Task: estimate the LDA result for Cu3Au3InSn (space group Pmm2).
Answer: calculated band gap Eg 0.00 eV

Task: estimate the HSE06@PBE result for Ge5SiN8 (space group Pm) (sheared by +1.2% between the [010] and [001] axes).
Answer: calculated band gap Eg 3.73 eV

Task: estimate the PBE0 result for AlGaInScS6 (space group R3).
Answer: calculated band gap Eg 3.24 eV

Task: estimate the GW (G0W0 from PBE) result for ZrHf3O8 (space group P-4m2).
Answer: calculated band gap Eg 6.08 eV

Q: What does WC give for ZnCdO2 (space group P3m1) ((10-10) plane strained biaxially by +1.5%)?
A: The calculated band gap Eg is 0.00 eV.

Task: estimate the PBE0 result for AlInAsSb (space group R3m).
Answer: calculated band gap Eg 1.30 eV

Task: estimate the HSE06 result for Hf2Lu2O7 pyrochlore.
Answer: calculated band gap Eg 4.25 eV

Task: estimate the LAK result for Ge3Ta5C5Sn3 (space group P3m1).
Answer: calculated band gap Eg 0.00 eV

Task: estimate the WC result for AgCaAs (space group P63/mmc).
Answer: calculated band gap Eg 0.00 eV

Task: estimate the PBEsol0 result for Rb2MoO4 (space group C2/m) (+0.75% uniaxial strain along [100]).
Answer: calculated band gap Eg 6.67 eV

Q: What does TPSS give for Sn3GeO8 (space group Immm) (ε_biax = +1.5% in the (100) plane, all other strains zero)?
A: The calculated band gap Eg is 0.94 eV.

Q: What does LDA give for Hf2ZrS6 (space group P-3m1)?
A: The calculated band gap Eg is 0.63 eV.

Q: What does PBE give for CsTlI2 (space group P-3m1)?
A: The calculated band gap Eg is 2.87 eV.

In experiments on Al3GaO6 (alloy, R-3c), the band gap is 7.88 eV (film, XPS energy-loss onset).
Q: What does PW91 give for Al3GaO6 (space group R3) (ε_[0001] = +3%, uniaxial)?
A: The calculated band gap Eg is 4.64 eV.

Q: What does PW91 give for Ga2InScO6 (space group R3) ((0001) plane strained biaxially by +2.25%)?
A: The calculated band gap Eg is 2.54 eV.

Experiment gives Sn3N4 (Fd-3m) a band gap of 1.6 eV (powder, soft X-ray absorption and emission spectroscopy).
Q: What does HSE06@PBE give for Sn3N4 (space group P31c)?
A: The calculated band gap Eg is 1.44 eV.

Task: estimate the r2SCAN result for Ir2GeSi (space group P21) ((001) plane strained biaxially by +1.5%).
Answer: calculated band gap Eg 0.00 eV

Task: estimate the LDA+SOC result for LiInO (space group P4/mmm) ((001) plane strained biaxially by -0.75%).
Answer: calculated band gap Eg 0.00 eV

Task: estimate the PBE+D3 result for In2TeSe (space group R3m) (remark: doubtful: the gap is so narrow that the bands may be crossed or inverted).
Answer: calculated band gap Eg 0.06 eV

Experiment gives YCuO2 (phase not stated) an optical gap of 3.5 eV.
Task: estimate the PBE result for delafossite YCuO2 (space group R-3m).
Answer: calculated band gap Eg 2.59 eV

Task: estimate the SCAN result for HfSi5C6 (space group P3m1).
Answer: calculated band gap Eg 1.30 eV

Q: What does HSE06@PBE give for HgBe3S3Se (space group P3m1)?
A: The calculated band gap Eg is 1.00 eV.

When GaAs (phase not stated) is measured, the band gap is 1.43 eV (low-temperature grown).
Task: estimate the HSE06@PBE result for WZ GaAs.
Answer: calculated band gap Eg 0.83 eV

Q: What does HSE06@PBE give for a sheet of CaSn3O4 (+2% biaxial strain in its plane)?
A: The calculated band gap Eg is 2.79 eV.

Task: estimate the PBE result for RuZrBa2O6 (space group P4/mmm).
Answer: calculated band gap Eg 0.00 eV

Task: estimate the HSE06@PBE result for ZnCdS2 (space group P3m1).
Answer: calculated band gap Eg 2.28 eV

Q: What does LDA (VWN) give for Hg2TeS (space group R-3m)?
A: The calculated band gap Eg is 0.00 eV.

Q: What does PBE give for HgNi2Se3 (space group P-3m1)?
A: The calculated band gap Eg is 0.00 eV.

Task: estimate the PBE+SOC result for Si2GeO6 (space group C2).
Answer: calculated band gap Eg 4.72 eV

Q: What does r2SCAN give for Hf3ZrSr4O12 (space group Pmmm) (2 GPa)?
A: The calculated band gap Eg is 4.20 eV.

Task: estimate the PBE0 result for Ga3InSe3S (space group P3m1).
Answer: calculated band gap Eg 2.34 eV

Task: estimate the revPBE result for half-Heusler PdMnSb.
Answer: calculated band gap Eg 0.00 eV